Calculated properties

RhPdNi2Ge2 (P4mm), +1.5% uniaxial strain along [100] | r2SCAN | near-Fermi-level density of states (DOS, window half-width ≈ 0.2 eV) 0.386 states/eV per atom | strain energy per atom 1.015 meV per atom | stress along the uniaxial loading direction (positive for tension) 1.592 GPa
Nb5MoC3N3 (P3m1) | PET-OMat-S (machine-learned potential) | C44 141.8 GPa | Poisson's ratio (Hill) 0.260 | longitudinal acoustic velocity (polycrystalline average) 8.147 km s⁻¹ | polycrystalline transverse sound velocity 4.639 km s⁻¹ | Debye characteristic temperature from elastic data 685.5 K
Li2PtIn (F-43m, no. 216) | r2SCAN | volume 16 Å3/atom
SrSnO3 (Imma, no. 74), biaxially strained by +1% in the (100) plane | r2SCAN | electron effective mass 0.33 m_e
Fe2NiRhGe8 (Immm, no. 71) | PBEsol | computed energy gap 0.0 eV
beta-acetonitrile (C2H3N) (Cmc21, no. 36) | r²SCAN+D3(BJ) (remark: doubtful) | hole eff. mass (directional harmonic avg.) 1.841 m_e
Ga6PAs5 (Cm, no. 8), biaxially strained by -2% in the (010) plane | PET-OMat-S (machine-learned potential) | strain energy per atom 7.826 meV per atom | average in-plane normal stress (+ tensile, − compressive) -2.768 GPa
TiCoSi (P-62m, no. 189), biaxially strained by -3% in the (10-10) plane | r2SCAN | near-Fermi-level density of states (DOS, window half-width ≈ 0.2 eV) 0.706 states/eV per atom | strain energy per atom 29.36 meV per atom | average in-plane normal stress (+ tensile, − compressive) -12.28 GPa
CrPt5 (Cmmm, no. 65) | LDA | total magnetic moment per atom 0.4 μB per atom
Sr3Bi2 (R-3c, no. 167) | PBEsol+SOC (remark: doubtful: the gap is so narrow that the bands may be inverted) | electron effective mass 0.07 m_e
AlTeF (P-1) | PET-MAD-S 1.6+D3(BJ) (machine-learned potential) | bulk modulus B_0 22 GPa
V3WGe8 (Immm, no. 71) | PET-OMat-S (machine-learned potential) | lowest optical phonon frequency at Γ (imaginary shown as negative) 115.3 cm^-1
C15 LuNi2 | optPBE-vdW | bulk modulus B_0 126 GPa
rhombohedral perovskite LaAlO3 | PBEsol | E_f -3.5 eV per atom [measured: formation enthalpy = -3588 kJ/mol for La2Al2O6 (298 K)]
MgCdSe2 (R3m, no. 160) | PBEsol | volume 27 Å3/atom
PtBr2 (Pa-3, no. 205) | PET-OMat-S (machine-learned potential) | volume 23 Å3/atom
Hg3Zn5S6Te2 (P3m1, no. 156) | HISS+SOC | volume 24 Å3/atom
Ni3CuAl4 (Pmmm, no. 47) | PBEsol+DMFT | largest persistent d-electron local moment in the paramagnet 0.043 μB | largest equal-time local magnetic moment of any d shell 0.935 μB | mass enhancement factor 1.117
Ti4CoCu8Al3 (P4/mmm, no. 123), biaxially strained by +0.8% in the (001) plane | PBEsol | volume 13 Å3/atom
Fe4Co3Pd (I4/mmm, no. 139) | r2SCAN | near-Fermi-level density of states (DOS, window half-width ≈ 0.2 eV) 0.508 states/eV per atom | spin polarisation near the Fermi level -49.60 % | maximum spin magnetic moment on a single atom 3.002 μB
TiV3In2B2 (P3m1, no. 156), using the TiV3In2C2 cell parameters | MVS | near-Fermi-level density of states (DOS, window half-width ≈ 0.2 eV) 0.461 states/eV per atom
ilmenite NiTiO3, pressurized to 8 GPa | r²SCANh | total magnetic moment per atom 0.4 μB per atom [measured: NiTiO3 (R-3) at ambient pressure: saturation moment per atom = 0.446 μB (in a saturating field, 1.5 K, pulsed-field magnetisation)]
CdTe (P63/mmc, no. 194), pressurized to 4 GPa | vdW-DF2 (remark: doubtful) | near-Fermi-level density of states (DOS, window half-width ≈ 0.2 eV) 0.452 states/eV per atom
Ni2Pd2Au3In2 (P1, no. 1), P1 configuration | r²SCAN+rVV10 | near-Fermi-level density of states (DOS, window half-width ≈ 0.4 eV) 0.493 states/eV per atom